compound & symmetry & system & functional & V/N [Å³/atom] & measured \\
\hline
Os$_{2}$CdZn$_{4}$Ga & R$\bar{3}$m, No. 166 & - & DFT (PBE) & 15 & - \\
Ga2AlNAs2 & I-4m2 & - & DFT (PBEsol) & 18 & - \\
SrLa$_{2}$Fe$_{2}$O$_{7}$ & I4mm, No. 107 & - & PBE+U & 13 & - \\
LiNbO3-type zinc metagermanate & - & - & MACE-MPA-0 (machine-learned potential) & 10 & - \\
Ag$_{5}$CuSn$_{2}$ & Pmm2, No. 25 & - & r2SCAN meta-GGA & 18 & - \\
PtPdNi2Ge4 & Pm & - & DFT (PBEsol) & 15 & - \\
ScGaO3 & Cm & - & DFT (PBE) & 12 & - \\
SrZrPt2Bi2 & R3m & - & PET-MAD-S 1.6 (machine-learned potential) & 26 & - \\
AlGaO$_{3}$ & Cm, No. 8 & - & PBE+D4 & 14 & - \\
SiGe7 & P-43m & - & DFT-LDA & 22 & - \\
HfPtS$_{4}$ & P2/m, No. 10 & - & rev-vdW-DF2 & 20 & - \\
TaNbO$_{5}$ & Cm, No. 8 & - & MACE-MPA-0+D3(BJ) (machine-learned potential) & 14 & - \\
rhombohedral barium titanate & - & under uniaxial strain of -4.5% in the [0001] direction & DFT (PBEsol) & 12 & unstrained BaTiO3 (R3m): volume = 12.84 Å³/atom (diffraction) \\
Ge$_{5}$Si$_{9}$ & R3m, No. 160 & -3% (0001) biaxial strain & MACE-MPA-0 (machine-learned potential) & 20 & - \\
ordered GaP$_{0.8}$As$_{0.2}$ & R3m, No. 160 & under an applied pressure of 2 GPa & DFT (PBEsol) & 20 & - \\
cubic Laves phase LaIr$_{2}$ & - & under uniaxial strain of +2.4% in the [110] direction & SevenNet-l3i5 (machine-learned potential) & 19 & unstrained LaIr2 (Fd-3m): volume = 18.92 Å³/atom (diffraction) \\
L12-ordered Fe$_{3}$Pd & - & under 3 GPa pressure, Pm-3m starting geometry & MEAM (force field) & 13 & Fe3Pd (Pm-3m) at ambient pressure: volume = 13.91 Å³/atom (diffraction) \\
SbGaP$_{2}$ & P$\bar{4}$m2, No. 115 & - & PET-OMat-S (machine-learned potential) & 25 & - \\
hercynite (iron aluminate) & - & +2.25% (001) biaxial strain & DFT (PBEsol) & 10 & unstrained FeAl2O4 (Fd-3m): volume = 9.69 Å³/atom (diffraction) \\
ordered ZnS$_{0.5}$Se$_{0.5}$ & P$\bar{4}$m2, No. 115 & - & PET-OMat-S+D3(BJ) (machine-learned potential) & 21 & - \\
4H-SiC & P63mc & +1.5% biaxial strain in the (0001) plane & AM05 & 11 & unstrained SiC (24-layer polytype, R3m): volume = 10.37 Å³/atom (diffraction) \\
CuAlGeSe4 & I-4 & - & DFT (PBEsol) & 23 & - \\
titanium & P6/mmm, No. 191 & under an applied pressure of 2 GPa & GFN1-xTB (tight binding) & 18 & Ti (P63/mmc) at ambient pressure: volume = 17.66 Å³/atom (diffraction) \\
WFeB & Fmmm, No. 69 & - & DFT (PBE) & 11 & - \\
CoCu & P$\bar{6}$m2, No. 187 & - & MACE-MPA-0 (machine-learned potential) & 11 & - \\
yttrium tantalate & P$\bar{4}$m2, No. 115 & - & r2SCAN meta-GGA & 11 & YTaO4 (P2/c): volume = 12.22 Å³/atom (diffraction) \\
GaAl3O6 & R32 & - & DFT (PBEsol) & 9 & - \\
WVSe$_{2}$Te$_{2}$ & P$\bar{6}$m2, No. 187 & ferromagnetically ordered & rev-vdW-DF2 & 23 & - \\
CsKPtF6 & F-43m & +1% uniaxial strain along [111] & PET-MAD-S 1.6 (machine-learned potential) & 18 & - \\
VRuC & Pmma, No. 51 & - & DFT (PBE) & 11 & - \\
MnFePtNi9 & P4mm & - & SCAN & 11 & - \\
barium aluminum tantalate & P4/mmm, No. 123 & -2% (001) biaxial strain & DFT (PBEsol) & 13 & - \\